We ran HSE06 on Li3YSc2S3Te3 (P31m, trigonal) and found that its V/N is 24.7 Å^3/atom.
We ran LDA on Ni3Sb (Pm-3m, cubic) and found that its V/N is 12.1 Å^3/atom. Experimentally, Ni3Sb (Pmmn) has a volume of 13.02 Å³/atom (diffraction).